Task: estimate the r²SCAN+rVV10 result for Ga2Br3Cl (#8).
Answer: calculated minimum direct band gap 3.08 eV

Task: estimate the HSE06 result for GaMg3LiO5 (#8).
Answer: calculated minimum direct band gap 5.89 eV and volumetric mass density 4.23 g/cm³

Task: estimate the r²SCANh result for NbCa3NaN4 (#2).
Answer: calculated minimum direct band gap 2.72 eV and volumetric mass density 3.34 g/cm³

Q: What does HSE06 give for GaBaSbO (#186)?
A: The calculated minimum direct band gap is 1.61 eV and the calculated Eg (with SOC) is 1.39 eV.

Task: estimate the r²SCAN result for olivine ZnLu2S4.
Answer: calculated minimum direct band gap 2.70 eV
Experiment gives ZnLu2S4 (Pnma) a band gap of 3.7 eV (olivine type).

Task: estimate the HSE06 result for As2Kr (#194).
Answer: calculated minimum direct band gap 2.66 eV

Task: estimate the HSE06 result for PtMg2Te2I4 (#164).
Answer: calculated minimum direct band gap 1.23 eV

Q: What does HSE06 give for TlGe2I5 (#140)?
A: The calculated minimum direct band gap is 1.83 eV.

Task: estimate the HSE06 result for CaI3SCN (#11).
Answer: calculated minimum direct band gap 1.81 eV

Task: estimate the HSE06 result for ZnGeSiO5 (C2/c).
Answer: calculated minimum direct band gap 5.11 eV, volumetric mass density 4.76 g/cm³ and decomposition energy (negative if stable) 62 meV/atom

Task: estimate the HSE06 result for Mo3Ga4Zn4O16 (#186).
Answer: calculated minimum direct band gap 3.03 eV

Task: estimate the HSE06 result for Ge2TeI2 (#166).
Answer: calculated minimum direct band gap 1.64 eV

Task: estimate the HSE06 result for TlSbP2O8 (#147).
Answer: calculated minimum direct band gap 4.89 eV

Q: What does HSE06 give for B1 lithium fluoride?
A: The calculated minimum direct band gap is 11.79 eV.
When it is measured, the band gap is 13.7 eV (rock salt, mostly low-temperature values).

Q: What does HSE06 give for ScCsTe2 (#194)?
A: The calculated minimum direct band gap is 2.19 eV.

Task: estimate the HSE06 result for RhInAg2F8 (#2).
Answer: calculated minimum direct band gap 3.26 eV

Task: estimate the HSE06 result for strontium sulphate (SrSO4) (#14).
Answer: calculated minimum direct band gap 8.13 eV

Q: What does HSE06 give for CuAlSi2P4 (I-4)?
A: The calculated minimum direct band gap is 1.63 eV.

Q: What does HSE06 give for wurtzite-stannite Cu2ZnGeS4 (Pmn21)?
A: The calculated minimum direct band gap is 1.82 eV.
Measurements on it find a smallest direct gap of 2.38 eV (300 K, electrolyte electroreflectance).

Q: What does HSE06 give for LiMoO3(OH)·H2O (#4)?
A: The calculated minimum direct band gap is 3.91 eV.

Task: estimate the r²SCAN result for GaLuF6 (#132).
Answer: calculated minimum direct band gap 6.85 eV

Task: estimate the HSE06 result for MoNaO3F (#11).
Answer: calculated minimum direct band gap 4.99 eV, volumetric mass density 3.75 g/cm³ and decomposition energy (negative if stable) -5 meV/atom

Task: estimate the HSE06 result for bismuth orthoniobate (BiNbO4) (#15).
Answer: calculated minimum direct band gap 3.86 eV, volumetric mass density 7.75 g/cm³ and decomposition energy (negative if stable) 29 meV/atom
Measurements on BiNbO4 (phase not stated) find a density of 7.297 g/cm³ (from XRD lattice parameters). Measurements on BiNbO4 (P-1) find an optical gap of 3.36 eV (at an unstated temperature, by diffuse reflectance, on a polycrystal).

Task: estimate the HSE06 result for RbAuO2 (Cmcm).
Answer: calculated minimum direct band gap 3.76 eV

Q: What does HSE06 give for TiS2 (P-3m1)?
A: The calculated minimum direct band gap is 1.19 eV.

Q: What does HSE06 give for K2Sn(BO3)2 (R-3m)?
A: The calculated minimum direct band gap is 4.35 eV.

Task: estimate the HSE06 result for Sn2K2O3 (#155).
Answer: calculated minimum direct band gap 1.76 eV

Task: estimate the HSE06 result for GaFeAs2 (#122).
Answer: calculated minimum direct band gap 1.39 eV

Q: What does HSE06 give for PbBiTeI3 (P3m1)?
A: The calculated minimum direct band gap is 1.81 eV.

Task: estimate the HSE06+D3 result for GaIn2AsSe3 (#156).
Answer: calculated minimum direct band gap 1.47 eV and volumetric mass density 5.80 g/cm³

Q: What does r²SCAN+rVV10 give for PtHgS2 (#88)?
A: The calculated minimum direct band gap is 1.20 eV.

Task: estimate the r²SCAN result for TiInO3 (#162).
Answer: calculated minimum direct band gap 3.06 eV